DFT results

* PtSnO2 in R-3m: r2SCAN meta-GGA product of resistivity and electron mean free path along the c direction 57.66 10⁻¹⁶ Ω m²
* gamma-potassium nitrate: HSE06@PBE computed energy band gap 5.17 eV
* B1 cesium fluoride, at 4 GPa: DFT (PBEsol) V/N 23.6 Å³/atom [experimental value: CsF (Fm-3m) at ambient pressure: volume 27.11 Å³/atom (diffraction)]
* calcite-type cadmium carbonate: HSE06@PBE computed smallest valence-to-conduction band gap at the same k-point 5.494 eV
* Heusler ScPd2Al in No. 225: DFT-LDA min. optical phonon freq. at Γ (imag. as negative) 103.0 cm⁻¹
* ScInGaN3 in No. 156, +2.25% biaxial strain in the (0001) plane: DFT (PBE) computed smallest valence-to-conduction band gap at the same k-point 1.619 eV
* SrGaSnH in No. 156, -0.8% biaxial strain in the (0001) plane: MACE-MPA-0 (machine-learned potential) min. optical phonon freq. at Γ (imag. as negative) 101.9 cm⁻¹
* Ta2NbN3 in No. 155, +2.4% biaxial strain in the (0001) plane: r2SCAN meta-GGA V/N 11.3 Å³/atom
* Al3N2P in No. 156: r²SCAN+D3(BJ) density of states within about 0.2 eV of the Fermi energy 0.101 states/eV per atom, isotropically averaged Drude plasma energy 2.286 eV, in-plane Drude plasma frequency 2.459 eV, unscreened plasma frequency along c 1.890 eV, orientation-averaged ρλ product 48.84 10⁻¹⁶ Ω m², in-plane ρ0 × λ (⊥ c) 41.25 10⁻¹⁶ Ω m²
* calcium magnesium nitride (CaMg2N2) in No. 164: DFT (PBEsol) C13 56.02 GPa, C33 175.1 GPa, C44 92.98 GPa, νH 0.210, longitudinal wave speed cL in a polycrystal 8.430 km s⁻¹, S-wave velocity of the polycrystalline material 5.109 km s⁻¹
* InAl2Sb3 in No. 119: PBE0@PBE computed smallest valence-to-conduction band gap at the same k-point 2.063 eV
* B3N2As in No. 119, +1.6% biaxial strain in the (001) plane, other dimensions held: DFT (PBEsol) computed smallest valence-to-conduction band gap at the same k-point 1.002 eV